| Formula | Symmetry | Case | Theory | Remark | Result | expt. |
|---|---|---|---|---|---|---|
| RhLaF₆ | R3̄ | - | SevenNet-0 (machine-learned potential) | - | formation energy -2.77 eV per atom | - |
| Sn₂InAu | P4mm | - | PET-OMAD-S (machine-learned potential) | - | formation energy -0.06 eV per atom | - |
| SnSi₄Ge₂C | Pm | (001)-plane biaxial strain: +2% | HSE06 | - | calculated band gap 0.00 eV | - |
| VBaF₆ | R3̄m | - | r²SCAN | - | lattice constant a 7.401 Å; lattice constant c 7.108 Å; density 4.466 g/cm³; mean distance to the nearest neighbour 1.961 Å | - |
| KRb3Br4F4 | Amm2 | - | GGA-PBEsol | - | mean electronic relative permittivity 2.857; long-wavelength refractive index (mean over directions) 1.690 | - |
| Hf₂ScN₂ | Immm | - | r²SCAN | - | volume 14.0 Å³ per atom | - |
| ScPS₂Se₂ | C2 | - | HSE06 | doubtful: it includes the strain energy of another functional's geometry | formation energy -0.88 eV per atom | - |
| Co₄MoZr | F4̄3m | - | optB88-vdW | - | density of states within about 0.2 eV of the Fermi level 1.740 states/eV per atom | - |
| SnAl₂Se | I4̄2d | (110)-plane biaxial strain: +3% | evGW0@r²SCAN | - | calculated band gap 1.37 eV | - |
| AuLa₂ | Fm3̄m | - | r²SCAN | - | density 7.872 g/cm³; mean distance to the nearest neighbour 3.192 Å; lattice constant a 7.372 Å; mean distance from the La site to its 4 nearest neighbours 3.192 Å | - |
| MoCrW | Fmm2 | - | r²SCAN | - | volume 14.4 Å³ per atom | - |
| CuAuV₃ | I4mm | - | PET-OMat-S (machine-learned potential) | without LO-TO splitting | highest zone-center phonon 303 cm⁻¹ | - |
| AuNiTi₄ | P4/mmm | - | r²SCAN | - | formation energy -0.34 eV per atom | - |
| scheelite-type VLuO₄ | I4₁/a | strained +1.5% in shear between [100] and [001] | r²SCAN | - | lowest optical phonon at the zone centre (negative if imaginary) 113.2 cm⁻¹; mean electronic relative permittivity 4.845; long-wavelength refractive index (mean over directions) 2.201 | - |
| SnIn₂Rh₂ | P3̄m1 | - | HSEsol | - | elastic constant C33 252.6 GPa; elastic constant C44 60.83 GPa; Poisson's ratio (Hill average) 0.321; longitudinal speed of sound in a polycrystal 4.824 km/s; transverse speed of sound in a polycrystal 2.479 km/s; elastic Debye temperature 312.7 K | - |
| eta-Mn₃N₂ | - | under uniaxial strain of -1.6% in the [001] direction | LDA | - | density of states within about 0.4 eV of the Fermi level 0.461 states/eV per atom; largest spin moment on one atom 3.490 μB | unstrained Mn3N2 (I4/mmm): ordered moment = 3.4 μB (for Mn, 11 K, neutron powder diffraction) |
| Li6PO5F | F-43m | - | SOGGA | - | electron effective mass 0.64 electron masses | - |
| Rb₂Sb₂STe₂Se | P1 | - | r²SCAN+SOC | - | calculated smallest direct gap 1.383 eV | - |
| Sc₅Y₃O₄ | C2 | - | r²SCAN+D3(BJ)-ATM | - | density of states within about 0.4 eV of the Fermi level 0.619 states/eV per atom | - |
| Mo2CoB2 | Immm | +1% biaxial strain in the (001) plane | PET-OMAD-S (machine-learned potential) | without LO-TO splitting | highest zone-center phonon 597 cm⁻¹ | - |
| KClF₆ | R3̄ | - | r²SCAN | without LO-TO splitting | highest zone-center phonon 572 cm⁻¹ | - |
| Al₃InP₃Sb | P3m1 | - | GGA-PBEsol | - | electron effective mass 0.20 electron masses | - |
| SnGe₇C₄ | P3m1 | under uniaxial strain of +0.5% in the [112̄0] direction | HSE06 | - | volume 15.9 Å³ per atom | - |
| Cu₄PtRh | P4/mmm | - | r²SCAN | - | density of states within about 0.2 eV of the Fermi level 0.724 states/eV per atom; Drude plasma energy (mean over directions) 5.772 eV; Drude plasma energy (in the basal plane) 6.368 eV; Drude plasma energy (along c) 4.344 eV; resistivity times mean free path, ρλ (mean over directions) 8.172 10⁻¹⁶ Ω m²; resistivity times mean free path, ρλ (in the basal plane) 6.644 10⁻¹⁶ Ω m² | - |